{"formula": "barium ditelluride", "sg": "I4/mcm, no. 140", "xc": "DFT-PBE", "V/N [Å³/atom]": 39.6}
{"formula": "Ba3CoTa2O9", "sg": "P-3m1", "xc": "r²SCAN+U", "V/N [Å³/atom]": 13.7}
{"formula": "KCd3InO5", "sg": "P2/m, no. 10", "xc": "DFT (r2SCAN)", "V/N [Å³/atom]": 13.7}
{"formula": "Th3Fe4Si4", "sg": "I4/mmm, no. 139", "case": "no spin", "xc": "DFT (r2SCAN)", "V/N [Å³/atom]": 17.4}
{"formula": "Mn2FeGa", "sg": "Cmcm", "xc": "DFT (r2SCAN)", "V/N [Å³/atom]": 13.2}
{"formula": "Li7Ag5Se6", "sg": "P1", "xc": "DFT (r2SCAN)", "V/N [Å³/atom]": 19.4}
{"formula": "AgBa2InO4", "sg": "P4/mmm", "xc": "r²SCAN+rVV10", "V/N [Å³/atom]": 18.4}
{"formula": "CsFe2S3", "sg": "Cmcm, no. 63", "xc": "DFT (r2SCAN)", "V/N [Å³/atom]": 26.2, "experimental value": "volume = 25.18 Å³/atom (diffraction)"}
{"formula": "Cs3Co4Se4Cl2", "sg": "I4/mmm", "xc": "r²SCAN+rVV10", "V/N [Å³/atom]": 25.0}
{"formula": "ZrOF", "sg": "P4/mmm, no. 123", "xc": "DFT (r2SCAN)", "V/N [Å³/atom]": 13.4}
{"formula": "lanthanum cobalt oxide", "sg": "Pnma, no. 62", "xc": "DFT (r2SCAN)", "V/N [Å³/atom]": 11.0, "experimental value": "LaCoO3 (Pm-3m): volume = 11.15 Å³/atom (diffraction)"}
{"formula": "Cs2SrSn4", "sg": "C2/m", "xc": "DFT (r2SCAN)", "V/N [Å³/atom]": 45.0}